Calculated properties

[r2SCAN+U] Mo1 Nb2 O6 (P2/c) (remark: the magnetic order is undecided): largest atomic magnetic moment = 1.80 Bohr magnetons, volume magnetization μ_0M = 0.00 T, FM stabilisation energy against the most favourable competing order = -1 meV per magnetic atom
[a calculation of effective masses (r2SCAN on HSE06's structure, without spin-orbit coupling)] Al1 In1 Sb2 (P-4m2): energy separation between the highest and second-highest valence bands at the VBM k-point = 0.00 eV
[r²SCAN] Sr3CaO4 (Imm2), (010) surface: E_surf = 0.56 J/m2
[r²SCAN] Hf7 O16 Zr1(01-1) surface (P1): E_surf = 1.44 J/m2
[r2SCAN+rVV10] As2 S5(310) surface (Fdd2): E_surf = 0.20 J/m2
[HSE06 with spin-orbit coupling where it matters, over all directions] rocksaline MgMoN2: average electron effective mass = 0.55 m₀
[r²SCAN] O4 Sm2 Sr1 (Fd-3m): average volume per atom = 17.9 Å³/atom
[r²SCAN] Mg3MoO6 (R-3): optical dielectric constant calculated with r2SCAN = 4.29
[r²SCAN] ZrGe2O6 (P-31m): calculated band gap = 4.15 eV
[r²SCAN] Be3 Co1 (I4/mmm): largest atomic magnetic moment = 1.07 Bohr magnetons, volume magnetization μ_0M = 0.35 T, abs(P(E_F)) = 99 %, FM stabilisation energy against the most favourable competing order = 14 meV per magnetic atom
[HSE] Ge1 Mg1 O3 (Pbca): net magnetic moment μ = 0.00 μB per atom
[r²SCAN] Nd2Mg (Cmcm) (remark: 4f moments left out; the magnetic order is undecided): largest atomic magnetic moment = 0.05 Bohr magnetons, volume magnetization μ_0M = 0.02 T, abs(P(E_F)) = 0.00 %
[HSE] beta-La2WO6 (P212121): static dielectric constant ε_0 = 34.8
[r²SCAN] Cu5Zn2Ge (Pm), (010) surface: E_surf = 1.11 J/m2
[r²SCAN] Fe2 Ga3(10-10) surface (P-3m1): E_surf = 1.45 J/m2
[GGA-PBEsol] Li1 Te4 Y3 (I4/mmm), wavelength: 633, thickness: 10: minimum ħω_p over polarizations = 2.78 eV, ratio of the second-largest to the largest principal plasma energy = 1, optical transmission window width above the lowest-energy plasmon = 0.00 eV, reflectivity at 633 nm = 23 %, plasmonic quality factor −ε_1/ε_2 at 633 nm = 0.00, color coordinate L* = 56
[r2SCAN, of the electrons alone, at long wavelengths] O2 Sc1 (C2/m): optical anisotropy Δn = 0.192, refr. index = 2.115
[derived from AMSET without the carriers' screening of phonons (r2SCAN's bands fitted to HSE06's, with spin-orbit coupling), and from the phonons' Boltzmann equation (r2SCAN)] Cu2 Mg1 S2 Se2 Si1 (Pmn21), temperature: 600, bands: hse06, carriers: holes, doping: 19: p-type zT_max at 600 K with κ_lat extrapolated from 300 K = 0.314
[r2SCAN+rVV10] Hg1 In4 Te3 (I4/mcm): average volume per atom = 28.4 Å³/atom
[an optimally tuned hybrid (PBE-based)] Cs1 H2 O3 P1 (P21/c): tuned short-range Hartree–Fock exchange fraction = 36.3 %, ⟨r²⟩ − ⟨r⟩² of the Wannier function used for tuning = 0.98 Å²
[r²SCAN] Ga1 Ta2 (I4/mcm): shear modulus = 132 GPa, E-modulus = 325 GPa
[r2SCAN+U, with HSE06's ε∞] O9 V3 Zr1 (C2/c): static dielectric constant ε_0 = 14.9
[r2SCAN+U+rVV10] Mo1 O3 Y1 (Pnma): net magnetic moment μ = 0.00 μB per atom
[r²SCAN] 1:2 ordered perovskite Ba3MgNb2O9: average volume per atom = 13.7 Å³/atom; vs observed: volume = 13.65 Å³/atom (diffraction)
[strained cells' levels (r2SCAN, without spin-orbit coupling)] Ag1 Te2 Y1 (P-421m): conduction-band deformation potential = 0.6 eV
[r²SCAN] Br1 Gd1 I2 (C2/m): shear modulus = 3 GPa, E-modulus = 9 GPa
[r²SCAN] Zr10Al3Sb3 (P-62m): net magnetic moment μ = 0.00 μB per atom
[r²SCAN] Ag2MgGeS4 (I-42m): ρ = 4.09 g/cm3, energy relative to competing phases = 23 meV atom⁻¹, cohesive energy = 3.53 eV per atom
[r²SCAN] Tb3Ag3Ga8 (Immm), (123) surface: WF = 4.21 eV
[ensemble Monte Carlo (on r2SCAN's valleys corrected by HSE06)] Ag2AlBS4 (I-4): relative decrease in electron velocity between the peak-velocity field and twice that field = 19 %, electron v_d,max = 1.43 10⁷ cm/s, applied field needed to bring electrons to 90% of their highest drift velocity = 53 kV/cm, Monte Carlo electron mobility along the field = 450 cm²/Vs, average carrier energy for electrons under a 100 kV/cm applied field = 0.229 eV, mean electron velocity over the first 50 nm of travel (E = 100 kV/cm) = 1.66 10⁷ cm/s
[r2SCAN+rVV10] HgTeSe2 (C2/m): shear modulus = 18 GPa, E-modulus = 45 GPa
[r2SCAN+U] As1 Ni1 O3 (P1) (remark: without scattering by spins): lattice thermal conductivity along the a axis at 300 K from the Boltzmann transport equation with r2SCAN+U = 8.03 W/(m K), r2SCAN+U phonon thermal conductivity in the b direction at 300 K from the Boltzmann transport equation = 5.38 W/(m K), c-axis lattice thermal conductivity at 300 K from the Boltzmann transport equation with r2SCAN+U = 6.42 W/(m K), maximum directional κ_L at 300 K from the r2SCAN+U phonon Boltzmann transport equation = 9.09 W/(m K), κ_l,avg (300 K, isotopically pure, BTE, r²SCAN+U) = 6.59 W/(m K)